Computed values

Cs2BaSn2Te4 in C2/m, neutral Sn-site vacancy (VSn), 27-atom cell | TPSSh | computed widest DOS gap near the Fermi level EF: 1.177 eV | net spin magnetic moment per cell: 0.000 Bohr magnetons | largest local spin magnetic moment μ_spin: 0.003 Bohr magnetons
CsFeF4 in P4/nmm, Ra substituting for Cs (site 2 of 2), 1 in 4 | revPBE0 (remark: not the ground state; doubtful: the cell's symmetry or starting geometry may have kept it from a lower structure) | computed widest DOS gap near the Fermi level EF: 2.796 eV | computed occupied-unoccupied gap: 0.000 eV
Li2TlGaSe4 in I-4, neutral Ga-on-Tl antisite, 64-atom cell | RS-DDH | computed widest DOS gap near the Fermi level EF: 2.426 eV | computed occupied-unoccupied gap: 2.426 eV
HgZn7S8 in P3m1, neutral Hg-on-Zn antisite defect (HgZn) (site 4 of 7), 48-atom cell | HSE | computed widest DOS gap near the Fermi level EF: 2.058 eV | computed occupied-unoccupied gap: 2.058 eV
V3SnO8 in P1, Sb substituting for V (site 3 of 3), 1 in 9 | HSE | computed widest DOS gap near the Fermi level EF: 2.248 eV | computed occupied-unoccupied gap: 2.248 eV | net spin magnetic moment per cell: 9 Bohr magnetons | largest local spin magnetic moment μ_spin: 1.528 Bohr magnetons
In3Ga2P2As3 in Cm | r²SCAN | computed widest DOS gap near the Fermi level EF: 0.640 eV | computed occupied-unoccupied gap: 0.640 eV
β-Ga2Se3 in Cc, Rh-for-Ga substitution (RhGa) (site 1 of 2), 8.33% Rh | HSE (remark: doubtful) | computed widest DOS gap near the Fermi level EF: 0.905 eV; vs expt.: undoped Ga2Se3 (Cc): band gap = 2.28 eV (optical absorption edge)
Li3AlGa2O6 in Cm, neutral O-site vacancy (VO) (site 2 of 4), 36-atom cell | GW (G0W0@HSE06) | computed widest DOS gap near the Fermi level EF: 4.106 eV | computed occupied-unoccupied gap: 4.106 eV
MgZn5SSe5 in Cm | DD-RSH-CAM | computed widest DOS gap near the Fermi level EF: 3.149 eV | computed occupied-unoccupied gap: 3.149 eV
ScGaN2 in R-3m, neutral Ga-on-Sc antisite, 28-atom cell | HSE | computed widest DOS gap near the Fermi level EF: 2.958 eV | computed occupied-unoccupied gap: 2.958 eV
Mg7ZnO8 in Cm | HSE | computed widest DOS gap near the Fermi level EF: 4.628 eV | computed occupied-unoccupied gap: 4.628 eV
RbSr2O6I in R-3, Cl substituting for I, 1 in 4 | rev-vdW-DF2 | computed widest DOS gap near the Fermi level EF: 1.912 eV | computed occupied-unoccupied gap: 1.912 eV
Al5PAs2Sb2 in R3m, neutral Al vacancy (site 4 of 5), 70-atom cell | LDA | computed widest DOS gap near the Fermi level EF: 0.560 eV | computed occupied-unoccupied gap: 0.000 eV
WMoSSe3, neutral Se vacancy (site 1 of 3) in a sheet, 36-atom cell | HSE | computed widest DOS gap near the Fermi level EF: 1.556 eV | computed occupied-unoccupied gap: 1.556 eV
InAl5N4As2 in R3, neutral As vacancy (next to 4 Al), 48-atom cell | LDA | computed widest DOS gap near the Fermi level EF: 0.798 eV | computed occupied-unoccupied gap: 0.000 eV
Zr2Ge3SiN8 in Imm2, neutral Ge-site vacancy (VGe) (4-fold site), 28-atom cell | GGA-PBEsol (remark: doubtful: the cell, or its vacuum, may be too small for this result) | computed widest DOS gap near the Fermi level EF: 0.529 eV | computed occupied-unoccupied gap: 0.000 eV